Calculated properties

Within PBEsol, AgZr2Hf in P4/mmm, no. 123 (+2% biaxial strain parallel to (110)) is found to have a cell volume per atom of 21 A^3/atom.
Within SevenNet-l3i5 (machine-learned potential), SnAuCu in I4/mmm, no. 139 (+1% biaxial strain parallel to (001)) is found to have a cell volume per atom of 19 A^3/atom.
Ag3Ni4Co in Cmmm, no. 65 was studied in r2SCAN, where its cell volume per atom equals 13 A^3/atom.
C10H12N2O4 in P-1, no. 2 was studied in HSE06+D3, where its cell volume per atom equals 9 A^3/atom. Experiment gives it a volume of 9.23 Å³/atom (294 K, diffraction).
Within OFR2, ordered BiSe0.2S0.8 in Immm, no. 71 is found to have a cell volume per atom of 25 A^3/atom.
Within rVV10, C4H9N7 in P21/m, no. 11 is found to have a cell volume per atom of 9 A^3/atom. Measurements on it find a volume of 9.42 Å³/atom (273 K, diffraction).
CdSn4Se2Te3 in R3m, no. 160 was studied in GAM (remark: doubtful: it relaxed to a cell whose proportions differ from the given one's by over 8%), where its cell volume per atom equals 37 A^3/atom.
Within PET-OMat-S (machine-learned potential), Au2Pb in Fd-3m is found to have a cell volume per atom of 22 A^3/atom. Experiment gives it a volume of 20.75 Å³/atom (diffraction).
V2NiCoSb4 in P-3m1, no. 164 (-0.75% biaxial strain parallel to (0001)) was studied in PBEsol, where its cell volume per atom equals 18 A^3/atom.
BeCd3Te4 in R3m, no. 160 was studied in HSE06, where its cell volume per atom equals 32 A^3/atom.
Within PET-OMat-S (machine-learned potential), La2Sb in I4/mmm, no. 139 (+3.6% biaxial strain parallel to (001)) is found to have a cell volume per atom of 34 A^3/atom. When unstrained La2Sb (I4/mmm) is measured, the volume is 32.32 Å³/atom (diffraction).
SnCaCl6 in R-3, no. 148 was studied in HSE06, where its cell volume per atom equals 27 A^3/atom.
Within r2SCAN, PbBa3O4 in Amm2, no. 38 is found to have a cell volume per atom of 21 A^3/atom.
Within r2SCAN, ordered YFe4Si0.5Ge0.5 in Immm, no. 71 is found to have a cell volume per atom of 15 A^3/atom.
Within rVV10, C8H22N2O20 in P-1, no. 2 is found to have a cell volume per atom of 9 A^3/atom. As measured, it has a volume of 8.80 Å³/atom (100 K, diffraction).
Within TM, pyrite PdSe2 (+2% uniaxial strain parallel to [010]) is found to have a cell volume per atom of 20 A^3/atom. Measurements on unstrained PdSe2 (Pbca) find a volume of 21.20 Å³/atom (diffraction).